CaMgS2 in R-3m was studied in r2SCAN+rVV10, where its computed VBM–CBM gap equals 3.14 eV. Within hybrid DFT (HSE06), Ca5CdO6 in C2/m is found to have a computed VBM–CBM gap of 4.74 eV. Within hybrid DFT (HSE06), CdI2-type GeI2 in P-3m1 is found to have a computed VBM–CBM gap of 2.58 eV. In the lab, GeI2 (P-3m1) shows a band gap of 2.59 eV (optical measurement). Na2CdGeO4 in I-4 was studied in DFT (r2SCAN), where its computed VBM–CBM gap equals 2.69 eV. Sr3V3Sb2O14 in P-1 was studied in DFT (r2SCAN), where its computed VBM–CBM gap equals 0.42 eV. BiInS4 in P2/m was studied in hybrid DFT (HSE06), where its computed VBM–CBM gap equals 0.00 eV. Within DD-RSH-CAM with spin-orbit coupling, Ba3Zr2O7 in I4/mmm is found to have a computed VBM–CBM gap of 5.93 eV. Ag2MgSiSe3S in Pc was studied in DD-r2SCANH with spin-orbit coupling, where its computed VBM–CBM gap equals 2.90 eV.